CuGaI4 (I-4): theory against experiment

Volume: calculated: r2SCAN+SOC 37.9 Å³/atom; HSE 40.36 Å³/atom; r2SCAN-L 37.19 Å³/atom; GGA-PBEsol 35.45 Å³/atom; LDA 32.69 Å³/atom; r2SCAN+rVV10 35.22 Å³/atom; r²SCAN 37.85 Å³/atom; GGA-PBE 41.45 Å³/atom; PET-OMat-S+D3(BJ) (machine-learned potential) 34.56 Å³/atom; HSEsol 36.24 Å³/atom; PET-OMAD-S (machine-learned potential) 35.21 Å³/atom; HSE06+D3 33.78 Å³/atom; r2SCAN+D4 36.08 Å³/atom | measured: 35.91 Å³/atom (diffraction)
Lattice constant c: calculated: GGA-PBEsol 11.33 Å; GGA-PBE 11.41 Å; HSE 11.33 Å | measured: 11.497 Å (diffraction)
Lattice constant a: calculated: GGA-PBE 6.623 Å; HSE 6.539 Å; GGA-PBEsol 6.125 Å | measured: 6.123 Å (diffraction)